r²SCAN+rVV10 run on Mo₃PN₄ (Pnma) finished: average volume per atom = 11 Å3/atom
r2SCAN run on LuZrMnB₆ (Pmma) finished: largest site-resolved magnetic moment = 0.21 μB, magnetic polarization J = 0.00 T, abs(P(EF)) = 0.00 %, energetic preference for ferromagnetism over the lowest-lying alternative ordering = -67 meV per magnetic atom
r2SCAN run on Fe₆ZnGa₂ (Fmmm) finished: calculated band gap = 0.0 eV
r2SCAN run on Ta₂VFe₄Al (P4/mmm) finished: largest site-resolved magnetic moment = 1.46 μB, magnetic polarization J = 0.00 T, abs(P(EF)) = 0.00 %
PBEsol+DMFT at 600 K with a fixed double counting, paramagnetic run on FeRhBe2 (Fm-3m), double counting: fixed, bands: pbesol, kelvin: 600 finished: calculated paramagnetic-phase band gap from dynamical mean-field theory = 0.0 eV, m*/m_DFT from DMFT = 2.91, linear specific-heat coefficient γ (DMFT, per f.u.) = 40.5 mJ/(mol K²), largest long-lived local moment along one axis in paramagnetic DMFT = 1.64 μB, largest unscreened (instantaneous) local moment along one axis within DMFT = 2.15 μB
r²SCAN+rVV10 run on InSbTe (R3̄m) finished: magnetic moment = 0.0 μ_B/atom
r²SCAN+rVV10 run on Mg₂Ga₂PN₅ (Imm2) finished: crystal density = 4.33 g/cc, decomposition energy ΔEd (compound minus competing phases) = 156 meV/atom, atomisation energy per atom = 4.56 eV/atom
HSE06 with spin-orbit coupling where it matters, over all directions run on FeSi₂O₆ (C2/c), carriers: electrons (remark: without spin-orbit coupling) finished: CBM effective mass = 29.63 mₑ
r²SCAN+rVV10 run on CsCl-type CoSi (Pm-3m) finished: largest site-resolved magnetic moment = 0.96 μB, magnetic polarization J = 0.51 T, abs(P(EF)) = 45 %, energetic preference for ferromagnetism over the lowest-lying alternative ordering = 60.3 meV per magnetic atom
HSE06 run on Be₄Ni₃Al₅O₁₆ (P1) finished: enthalpy of formation = -2.5 eV/atom
r²SCAN+rVV10 run on AgSc₂O₂(PO₄) (P1̄) finished: average volume per atom = 12 Å3/atom
r2SCAN run on SrO₂ (P1) finished: crystal density = 4.37 g/cc, decomposition energy ΔEd (compound minus competing phases) = 224 meV/atom, atomisation energy per atom = 4.37 eV/atom; vs lab value: SrO2 (tetragonal, I4/mmm): density = 4.78 g/cm³ (298 K)
a learned potential, on a structure that the potential relaxed and DFT didn't run on SbO₂ (R3m) finished: volume after relaxation with a machine-learning interatomic potential instead of DFT = 16.09 Å3/atom, energy of formation ΔEf from a machine-learned interatomic potential at the geometry optimized with that potential rather than DFT = -1.426 eV/atom, machine-learned force field energy above the hull of competing phases (MLFF-optimised geometry, not optimised by DFT) = 173 meV/atom; vs lab value: SbO2 (Pna21): volume = 12.81 Å³/atom (diffraction); SbO2 (phase not stated): formation enthalpy = -447.99 kJ/mol (298 K)
r²SCAN+rVV10 run on ThCu₅Sb₃ (Pm) finished: magnetic moment = 0.0 μ_B/atom
r2SCAN run on La₂MgZrSe₆ (Pnnm), no spin finished: average volume per atom = 25 Å3/atom
r²SCAN+rVV10 run on Sc₃InSe₆ (Pna2₁) finished: calculated band gap = 1.2 eV